Simulation summary

r2SCAN0 predicts that CdSnTeO6 (space group P312) (on the lattice of CdGeTeO6) has a theoretical smallest direct gap of 5.792 eV.

HSE06 gives beta-bismuth tetratitanate (ε<sub>biax</sub> = -1% in the (001) plane) a theoretical smallest direct gap of 4.074 eV, an energy relative to the unstrained cell of 2.216 meV/atom and a mean in-plane stress, positive in tension of -2.930 GPa.

HSE06 gives BaCaAsF (space group P4/nmm) a theoretical smallest direct gap of 2.423 eV.

rVV10 predicts that Sn3S4Se2 (space group C2/m) has a theoretical smallest direct gap of 0.787 eV.

r2SCAN+SOC predicts that Ag<sub>2</sub>CdGeSe<sub>2</sub>Te<sub>2</sub> (space group C2) (remark: doubtful: the gap is so narrow that the bands may be crossed or inverted) has a theoretical smallest direct gap of 0.146 eV.

SCAN gives delafossite copper gallium oxide (space group R-3m) (+1% biaxial strain parallel to (10-10), zero out-of-plane strain) a theoretical smallest direct gap of 2.016 eV. Experimentally, unstrained CuGaO2 (Pna21) has a band gap of 1.47 eV (powder, diffuse reflectance absorption edge).

DD-r2SCANH predicts that ordered Sn<sub>0.5</sub>Si<sub>0.5</sub>O<sub>2</sub> (space group I-4) (+4.5% biaxial strain parallel to (001), zero out-of-plane strain) has a theoretical smallest direct gap of 7.947 eV.

BLYP predicts that ScInS<sub>3</sub> (space group R3c) (keeping the ScBiS<sub>3</sub> lattice) has a theoretical smallest direct gap of 1.198 eV.